DFT results

compound, symmetry, case, measured, theory, volume per atom [Å3/atom]
rutile GeO2, P42/mnm, at 6 GPa, GeO2 (P42/mnm) at ambient pressure: volume = 9.26 Å³/atom (diffraction), PBEsol, 9
W5Ge3, P63/mcm, under biaxial strain of +0.5% in the (10-10) plane, -, SevenNet-0 (machine-learned potential), 16
K2MgZrO4, F-43m, -, -, MACE-MPA-0 (machine-learned potential), 23
ReRu, P3m1, under biaxial strain of +1.5% in the (0001) plane, -, PET-OMat-S (machine-learned potential), 15
Er2V9Co3, Cmcm, -, -, PBE, 15
Cu2NF, P-4m2, at 5 GPa, -, LDA, 11
ordered Si0.5Ge0.5, P-3m1, -, -, GFN1-xTB (tight binding), 23
CoSi, Pnma, -, -, PET-OMat-S (machine-learned potential), 12
Mg3NF3, Pm-3m, -, volume = 10.71 Å³/atom (diffraction), LDA, 11
InGaZnO4, R3m, -, -, PBEsol, 12
InTaSe4, P-6m2, at p = 2 GPa, -, r2SCAN+D3(BJ), 23
delafossite AgInO2, -, under biaxial strain of -2.4% in the (10-10) plane, unstrained AgInO2 (R-3m): volume = 14.63 Å³/atom (diffraction), PBEsol, 14
hexagonal-diamond Ge, P63/mmc, +0.5% strain applied along the [11-20] axis, "unstrained Ge (Fd-3m): volume = 22.64 Å³/atom (298 K, diffraction)", Tersoff (force field), 23
Pd2Au3Cd2Si3, P2/m, -, -, PBEsol, 17
RuCo4Si10, C2/m, -, -, PBE, 13
Cu2PbO2, C2/c, -, volume = 15.08 Å³/atom (diffraction), PET-MAD-S 1.6 (machine-learned potential), 15